Simulation summary

[r2SCAN] MgCd3Te4 [P-43m]: lattice parameter a = 6.534 Å
[PBEsol] rhombohedral intermetallic Ag₃CuCo₂Sn₂ [R-3m, No. 166]: lattice parameter a = 4.400 Å, lattice parameter c = 21.89 Å
[PBEsol] Fe6PtNi2 [C2/m]: lattice parameter a = 11.16 Å, b-axis length = 3.561 Å, lattice parameter c = 5.575 Å
[HSE06] rhombohedral scandium vanadium aluminum oxide (Sc₂VAlO₆) [R3, No. 146], substitutional N on the O site (N_O) (site 2 of 2), 4.17% N substitution: lattice parameter a = 5.127 Å, lattice parameter c = 13.59 Å, average bond length at the dopant site (4 nearest neighbors) = 2.044 Å, relative change in mean atomic volume = -0.071 %
[rVV10] In2HfSe3 [P21/m]: lattice parameter a = 8.193 Å, b-axis length = 3.915 Å, lattice parameter c = 10.70 Å
[r2SCAN] rhombohedral aluminum zirconium carbide (Al₄Zr₂C₅) [R-3m, No. 166], substitutional Hg on the Al site (HgAl) (site 1 of 2), 25% Hg substitution: lattice parameter a = 3.345 Å, lattice parameter c = 44.30 Å, average bond length at the dopant site (4 nearest neighbors) = 2.280 Å, relative change in mean atomic volume = 8.266 %
[PBEsol] cubic cesium neptunium bromide (Cs₂NpBr₆) [Fm-3m, No. 225]: lattice parameter a = 10.96 Å; vs lab value: a = 11.082 Å (diffraction)
[HSE06] monoclinic lanthanum gold sulfide (LaAuS₂) [Pc, No. 7], substitutional Te on the S site (TeS) (next to 2 Au), 1/16 substitution: lattice parameter a = 4.502 Å, b-axis length = 9.424 Å, lattice parameter c = 7.166 Å, average bond length at the dopant site (2 nearest neighbors) = 2.561 Å, relative change in mean atomic volume = 2.127 %